First-principles data

compound  space group  functional  result  lab value
Ta  Im-3m  r2SCAN+D3  elastic constant C33 284 GPa; elastic constant C44 79.4 GPa; elastic constant C66 79.4 GPa  C44 82.5 GPa (single crystal, 293 K, adiabatic)
V2GeC  P63/mmc  PBE+D3  elastic constant C33 312 GPa; elastic constant C44 168 GPa; elastic constant C66 89.8 GPa  -
YbTe  Fm-3m  HSE06+D3  elastic constant C33 121 GPa; elastic constant C44 20.4 GPa; elastic constant C66 20.4 GPa  -
Na2Mg(CO3)2  R-3  BLYP  elastic constant C33 84.8 GPa; elastic constant C44 16.1 GPa; elastic constant C66 57.6 GPa  -
monoclinic gallium oxide  -  PBE0  elastic constant C33 360 GPa; elastic constant C44 51.7 GPa; elastic constant C66 99.7 GPa  -
zinc-blende CdTe  F-43m  BEEF-vdW  elastic constant C33 42.2 GPa; elastic constant C44 16.8 GPa; elastic constant C66 16.8 GPa  C44 19.94 GPa (zincblende, 298 K)
molybdenum  Im-3m  r2SCAN0  elastic constant C33 562 GPa  -
rock-salt barium oxide  -  vdW-DF2  elastic constant C33 115 GPa; elastic constant C44 36.0 GPa; elastic constant C66 36.0 GPa  C44 34.4 GPa (cubic, single crystal, 298 K)
half-Heusler ZrCoSb  -  vdW-DF3-opt2  elastic constant C33 278 GPa; elastic constant C44 68.3 GPa; elastic constant C66 68.3 GPa  -
titanium tin carbide MAX phase  -  r²SCAN  elastic constant C33 280 GPa; elastic constant C44 102 GPa; elastic constant C66 96.8 GPa  -
thallium arsenic selenide  R3m  HSE06  elastic constant C33 17.4 GPa; elastic constant C44 4.0 GPa; elastic constant C66 4.1 GPa  C33 37.2 GPa (acoustic velocity), C44 8.15 GPa (acoustic velocity)
perovskite calcium stannate  -  BLYP  elastic constant C33 225 GPa; elastic constant C44 66.1 GPa; elastic constant C66 82.2 GPa  -